Compound	Space group	Case	Functional	Result	experiment
trigonal WSnS2Te2	P3m1, trigonal	-	r²SCAN+rVV10	ρ 6.813 g/cm³; avg. NN distance rNN 2.671 Å; unit cell dimension a 3.402 Å; unit cell dimension c 15.12 Å; Sn-site bond length averaged over the 3 nearest neighbours 2.524 Å	-
NaLi2Bi	Immm	-	hybrid DFT (HSE06)	ρ 4.877 g/cm³; avg. NN distance rNN 3.006 Å; unit cell dimension a 4.919 Å; b 4.925 Å; unit cell dimension c 6.911 Å; Na-site bond length averaged over the 12 nearest neighbours 3.161 Å	-
monoclinic ordered Cs0.5K0.5PO2	C2, monoclinic	-	DFT (r2SCAN)	ρ 3.258 g/cm³; avg. NN distance rNN 1.942 Å; unit cell dimension a 7.066 Å; unit cell dimension c 4.930 Å; conventional unit-cell parameter β 116.9 deg; P-site bond length averaged over the 4 nearest neighbours 1.798 Å	-
orthorhombic Co-Zn-Sn-Pb compound Co6Zn3Sn2Pb	Immm, orthorhombic	-	DFT (r2SCAN)	ρ 10.19 g/cm³; avg. NN distance rNN 2.566 Å; unit cell dimension a 4.237 Å; b 6.009 Å; unit cell dimension c 12.73 Å; mean interatomic distance between tin and its 8 nearest neighbouring atoms 2.583 Å	-
tetragonal Mn-Cu-Al compound MnCuAl	P4/nmm, tetragonal	-	DFT (PBEsol)	ρ 6.901 g/cm³; avg. NN distance rNN 2.451 Å; unit cell dimension a 2.829 Å; unit cell dimension c 8.747 Å; Cu-site bond length averaged over the 14 nearest neighbours 2.657 Å	-
LiBiS2	R-3m	-	DFT (r2SCAN)	ρ 4.154 g/cm³; avg. NN distance rNN 2.402 Å; unit cell dimension a 4.138 Å; unit cell dimension c 22.65 Å; Li-site bond length averaged over the 2 nearest neighbours 2.259 Å	-
tetragonal Ti-Mo-Al compound Ti4MoAl3	I4/mmm, tetragonal	-	DFT (r2SCAN)	ρ 4.796 g/cm³; avg. NN distance rNN 2.724 Å; unit cell dimension a 4.416 Å; unit cell dimension c 13.08 Å; Ti-site bond length averaged over the 14 nearest neighbours 2.930 Å	-
tetragonal Ni-Pt-Al compound Ni4PtAl5	P4/mmm, tetragonal	-	DFT (r2SCAN)	ρ 7.637 g/cm³; avg. NN distance rNN 2.501 Å; unit cell dimension a 2.897 Å; unit cell dimension c 14.63 Å; Ni-site bond length averaged over the 8 nearest neighbours 2.487 Å	-
titanite-type CaSi2O5	C2/c, monoclinic	-	DFT (r2SCAN)	ρ 3.644 g/cm³; avg. NN distance rNN 1.730 Å; unit cell dimension a 6.355 Å; b 8.393 Å; unit cell dimension c 6.561 Å; conventional unit-cell parameter β 113.3 deg	a = 6.342 Å (single crystal, single-crystal X-ray diffraction at room pressure, on the paper's own axes)
NaCl-type LaO	-	+1.5% biaxial strain in the (001) plane	DFT (r2SCAN)	ρ 7.377 g/cm³; avg. NN distance rNN 2.554 Å; shortest bond length from O to its first coordination sphere 2.554 Å; maximum distance from O to its first-shell neighbors 2.613 Å; strain perpendicular to the (001) plane -0.809 %	-
cubic CdO2	Pa-3, cubic	-3.6% biaxial strain in the (110) plane	DFT (r2SCAN)	ρ 6.591 g/cm³; avg. NN distance rNN 1.737 Å; shortest bond length from Cd to its first coordination sphere 2.233 Å; maximum distance from Cd to its first-shell neighbors 2.321 Å; strain perpendicular to the (110) plane 4.406 %	-
orthorhombic lithium bismuth telluride (Li3BiTe4)	Cmmm, orthorhombic	-	DFT (r2SCAN)	ρ 5.755 g/cm³; avg. NN distance rNN 3.020 Å; unit cell dimension a 6.895 Å; b 12.18 Å; unit cell dimension c 5.085 Å; Li-site bond length averaged over the 6 nearest neighbours 3.043 Å	-
monoclinic Sn2CSi	C2, monoclinic	-	DFT (PBEsol)	ρ 5.780 g/cm³; avg. NN distance rNN 1.999 Å; unit cell dimension a 8.965 Å; b 7.968 Å; unit cell dimension c 6.019 Å; conventional unit-cell parameter β 132.1 deg	-
tetragonal La-Sn compound LaSn2	I41/amd, tetragonal	-	DFT (r2SCAN)	ρ 6.721 g/cm³; avg. NN distance rNN 3.055 Å; unit cell dimension a 4.446 Å; unit cell dimension c 18.82 Å; Sn-site bond length averaged over the 3 nearest neighbours 2.873 Å	-
monoclinic ordered TaSi0.5Ge1.5	Cm, monoclinic	-	DFT (r2SCAN)	ρ 10.72 g/cm³; avg. NN distance rNN 2.726 Å; unit cell dimension a 9.025 Å; b 3.350 Å; unit cell dimension c 6.709 Å; conventional unit-cell parameter β 111.8 deg	-
tetragonal Y-Nb-Ni compound YNb2Ni2	I4/mmm, tetragonal	-	DFT (r2SCAN)	ρ 7.303 g/cm³; avg. NN distance rNN 2.560 Å; unit cell dimension a 3.994 Å; unit cell dimension c 11.18 Å; Nb-site bond length averaged over the 4 nearest neighbours 2.592 Å	-